First-principles data

Q: What does r2SCAN give for the (10-10) face of Nb$_{4}$V$_{2}$Mo$_{3}$ intermetallic (P-3m1, No. 164) (7.8 Å film)?
A: The density of states within about 0.2 eV of the Fermi energy is 1.063 states/eV per atom.

Q: What does r2SCAN+rVV10 give for a Mo substitutional on vanadium in scandium vanadium rhodium boride (Sc$_{2}$VRh$_{5}$B$_{2}$) (P4/mbm, No. 127) (1 in 4) (remark: doubtful: it includes the strain energy of another functional's geometry)?
A: The ΔE$_{sub}$ is 1.35 eV.

Q: What does LDA give for the (100) face of Nb$_{2}$Co$_{2}$In intermetallic (P4/mbm, No. 127) (10.5 Å film)?
A: The workfunction is 4.41 eV.

Q: What does PBEsol give for the (100) face of sodium gold oxide (Na$_{3}$AuO$_{2}$) (P4$_{2}$/mnm, No. 136) (14.5 Å film)?
A: The ionization energy is 3.52 eV.

Q: What does r2SCAN give for EuCuSb (P63/mmc) (remark: doubtful: the average over energy may be far from the value at the Fermi level itself, and can even change the other way)?
A: The density of states within about 0.4 eV of the Fermi energy is 2.074 states/eV per atom and the spin polarization near the Fermi level is 97.65 %.

Q: What does PBEsol give for a H substitutional on O in scheelite-type CaMoO$_{4}$ (I4$_{1}$/a, No. 88) (1 in 16)?
A: The theoretical largest spacing between adjacent energy levels near the Fermi level is 2.881 eV and the theoretical energy gap between occupied and unoccupied states is 0.415 eV.
In experiments on undoped CaMoO4 (tetragonal scheelite, I41/a), the band gap is 3.79 eV (powder, UV-vis diffuse reflectance).

Task: estimate the HSE06 result for a Sn substitutional on Al in SrScPd$_{2}$Al intermetallic (I-4m2, No. 119) (1 in 5).
Answer: ΔE$_{sub}$ -0.15 eV

Task: estimate the LDA result for a sheet of stibnite Sb2S3 (Pnma) (1 layer).
Answer: energy of cleavage 0.57 J/m²

Q: What does r2SCAN give for Si substituting for Sb in Ga5AlP4Sb2 (Pmm2) (1 in 8)?
A: The cell parameter a is 3.963 angstrom, the cell length b is 12.03 angstrom, the lattice parameter c is 5.692 angstrom, the mean dopant-site bond length (CN = 4) is 2.384 angstrom and the relative variation of the volume per atom is -1.239 %.

Q: What does PET-MAD-S 1.6 (machine-learned potential) give for the (001) surface of Ca8Mg2Rh (C2/m) (13.4 Å film)?
A: The surface energy is 0.53 J/m².

Task: estimate the HSE06 result for a neutral missing Rh atom (site 2 of 3) in Y$_{4}$Rh$_{3}$Pt intermetallic (P4/mmm, No. 123) (32-atom cell, from the pure elements) (remark: doubtful: it includes the strain energy of another functional's geometry).
Answer: E$_{f}$ 1.56 eV

Q: What does HSE06 give for the (001) face of TaNb$_{4}$Se$_{2}$S$_{2}$ (C2/m, No. 12) (6.9 Å film) (remark: doubtful: it includes the strain energy of another functional's geometry)?
A: The surface energy is 0.85 J/m².

Task: estimate the HISS result for the (100) surface of Ga2BN2P (Imm2) (8.0 Å film).
Answer: theoretical E$_{gap}$ 2.79 eV

Task: estimate the PBEsol+DMFT result for FeRh$_{4}$AuGa$_{2}$ intermetallic (P4/mmm, No. 123).
Answer: largest lasting magnetic moment of any d shell in the paramagnetic regime 2.868 μB and maximum short-time (τ = 0) d-shell moment 3.030 μB

Task: estimate the r2SCAN+SOC result for the (11-20) face of barium silver silicide (Ba$_{2}$AgSi) (R3m, No. 160) (6.8 Å film) (remark: doubtful: it includes the strain energy of another functional's geometry).
Answer: surface energy 0.55 J/m²

Task: estimate the r2SCAN+rVV10 result for a Bi substitutional on As in yttrium zirconium arsenide (YZrAs) (P4/nmm, No. 129) (1 in 8).
Answer: ΔE$_{sub}$ 1.55 eV

Q: What does optB86b-vdW give for vanadium gallium carbide (V$_{3}$GaC$_{2}$) (P6$_{3}$/mmc, No. 194)?
A: The density of states within about 0.4 eV of the Fermi energy is 0.564 states/eV per atom.

Task: estimate the PET-MAD-S 1.6 (machine-learned potential) result for calcium ruthenium carbide (CaRuC) (P4/nmm, No. 129).
Answer: bulk modulus K 72 GPa

Task: estimate the HSE06 result for the (110) face of FeCoAl$_{2}$ intermetallic (Fm-3m, No. 225) (4.0 Å film).
Answer: theoretical E$_{gap}$ 0.00 eV

Q: What does r2SCAN+rVV10 give for the (110) face of strontium nickel phosphide (SrNi$_{4}$P$_{2}$) (Cmmm, No. 65) (14.9 Å film) (remark: doubtful: it includes the strain energy of another functional's geometry)?
A: The surface energy is 1.58 J/m².

Task: estimate the PBEsol result for the (0001) face of EuHg$_{3}$ intermetallic (P6$_{3}$/mmc, No. 194) (10.1 Å film) (remark: not the ground state; doubtful).
Answer: density of states within about 0.2 eV of the Fermi energy 0.945 states/eV per atom

Task: estimate the N12 result for Bi substituting for Hg (site 1 of 2) in AgHg2BSe4 (I-4) (1 in 8) (remark: doubtful: it includes the strain energy of another functional's geometry).
Answer: ΔE$_{sub}$ 0.55 eV

Task: estimate the M11 result for a Ge substitutional on P in wurtzite-derived Zn$_{2}$PN$_{3}$ (1 in 6).
Answer: theoretical largest spacing between adjacent energy levels near the Fermi level 6.639 eV and theoretical energy gap between occupied and unoccupied states 0.000 eV
When undoped Zn2PN3 (Cmc21) is measured, the band gap is 3.7 eV (powder, diffuse reflectance).

Q: What does r2SCAN+D3(BJ)-ATM give for a neutral missing Y atom in yttrium zinc rhodium germanide (YZnRhGe$_{2}$) (I-4m2, No. 119) (25-atom cell)?
A: The density of states within about 0.4 eV of the Fermi energy is 0.483 states/eV per atom.